According to HSE06, NbVO5 [P4/n] has a theoretical smallest valence-to-conduction band separation at the same k-point of 3.29 eV. According to r2SCAN, PbTiB [P6_3/mmc] (NM calculation) has a theoretical band gap Eg of 0.0 eV. At the r2SCAN level, tetragonal perovskite Ti2BiKO6 shows an average volume per atom of 12 Å3/atom. At the r²SCAN+U level, CrCuF6 [R-3] shows a formation energy per atom of -2.3 eV atom⁻¹. According to r²SCAN+U, Ir4Cr3O14 [P4_2/mnm] has a crystal density of 8.84 g/cc and a density of states at the Fermi level of 0.34 per eV per atom. At the r2SCAN level, VMnSr2O6 [Fm-3m] shows a crystal density of 5.67 g/cc, an energy relative to competing phases of 62 meV per atom, an atomisation energy per atom of 5.68 eV atom⁻¹ and a density of states at the Fermi level of 0.21 per eV per atom. At the r²SCAN+rVV10 level, HgF2 [Pnma] shows an average volume per atom of 13 Å3/atom. As measured, HgF2 (Fm-3m) has a volume of 14.17 Å³/atom (diffraction). At the r2SCAN level, VCu2RbO5 [P4mm] shows a net spin moment of 0.0 μB per atom. According to r²SCANh, kyawthuite (BiSbO4) has a formation energy per atom of -1.4 eV atom⁻¹. At the r2SCAN level, SnBeGeO4 [Cm] shows a formation energy per atom of -2.0 eV atom⁻¹. At the r2SCAN level, CuSi2P3 [Imm2] shows a formation energy per atom of -0.3 eV atom⁻¹. According to PBE, HfOSe [P2_13] has a formation energy per atom of -2.3 eV atom⁻¹. According to r²SCAN+rVV10, NbTl3O4 [R3m] has a crystal density of 7.83 g/cc, an energy relative to competing phases of 83 meV per atom and an atomisation energy per atom of 4.80 eV atom⁻¹. At the r2SCAN level, AlCuO2 [I-4m2] shows a crystal density of 4.08 g/cc, an energy relative to competing phases of 156 meV per atom and an atomisation energy per atom of 5.42 eV atom⁻¹. Experimentally, AlCuO2 (rhombohedral, R-3m) has a density of 5.104 g/cm³ (X-ray). At the r2SCAN level, Ti3GdTe6 [R-3] shows an average volume per atom of 29 Å3/atom. According to r2SCAN, Fe6Li3Ge4 [P6/mmm] has an average volume per atom of 15 Å3/atom. According to r2SCAN, Ti2PbSrO6 [R3m] has a crystal density of 6.60 g/cc and an atomisation energy per atom of 6.09 eV atom⁻¹. According to r2SCAN, Nb2GdB2H4 [Cmmm] has a maximum magnetic moment on an individual atom of 6.89 μB, a saturation magnetization of 0.00 T, a magnitude of the spin polarization at the Fermi level of 0.0 % and an energy by which FM order is favored over the best competing order of -5.5 meV per magnetic atom. According to the learned potential PET-OMATPES, at its own relaxed structure and not DFT's, FeBi2O2I2F2 [I4/mmm] has an equilibrium volume predicted by a machine-learned interatomic potential of 21.67 Å3/atom, a ML-potential energy of formation for structures optimised with the same potential of -1.430 eV atom⁻¹ and a ML-potential decomposition energy (negative if stable, all structures relaxed with the same potential) of 97 meV per atom. According to r²SCAN+rVV10, Cu3S8 [R-3] has a crystal density of 3.96 g/cc, an energy relative to competing phases of 80 meV per atom, an atomisation energy per atom of 3.46 eV atom⁻¹ and a density of states at the Fermi level of 0.66 per eV per atom. At the r²SCAN+U level, FeO [P2_1/c] shows a maximum magnetic moment on an individual atom of 3.41 μB, a saturation magnetization of 0.00 T and an energy by which FM order is favored over the best competing order of -28 meV per magnetic atom. Experimentally, FeO (Fm-3m) has an ordered moment of 4.03 μB (for Fe, for the composition Fe₀.₉₉O, at 8 K, by neutron diffraction, on a powder). According to r²SCAN+rVV10, ZnCN2 [I-4m2] has a net spin moment of 0.0 μB per atom. According to r2SCAN, Mn2La2O3S2 [I4/mmm] has a maximum magnetic moment on an individual atom of 3.90 μB, a saturation magnetization of 0.00 T and an energy by which FM order is favored over the best competing order of -178 meV per magnetic atom. At the HSE06 level, GaSi2As [I-42d] shows an average volume per atom of 22 Å3/atom. At the PBEsol level, Bi2Sm3 [I4/mmm] shows a ΔE(f → empty bands) in the Hubbard-I limit of 5.8 eV. According to r2SCAN, Sn7Au4Rh3Hf6 [R3] has a crystal density of 11.06 g/cc, an atomisation energy per atom of 5.15 eV atom⁻¹ and a density of states at the Fermi level of 0.68 per eV per atom. According to HSE06, Mo2NbInS6 [P-62m] has a theoretical band gap Eg of 0.9 eV. According to r²SCAN+rVV10, LuKTe2 [R-3m] has a net spin moment of 0.0 μB per atom. At the r2SCAN level, BaTe2O7 [Imma] shows a formation energy per atom of -1.4 eV atom⁻¹. According to r2SCAN, LiRbS [P4/nmm] has an average volume per atom of 24 Å3/atom. Measurements on it find a volume of 23.67 Å³/atom (diffraction). At the r²SCAN+rVV10 level, TiMnIr4Al2 [P4/mmm] shows a maximum magnetic moment on an individual atom of 3.85 μB, a saturation magnetization of 0.53 T, a magnitude of the spin polarization at the Fermi level of 99 % and an energy by which FM order is favored over the best competing order of 48 meV per magnetic atom. At the the RPA on the volume (on PBEsol's orbitals) level, BaIBr [Pnma] shows a V_RPA of 36.63 Å3/atom.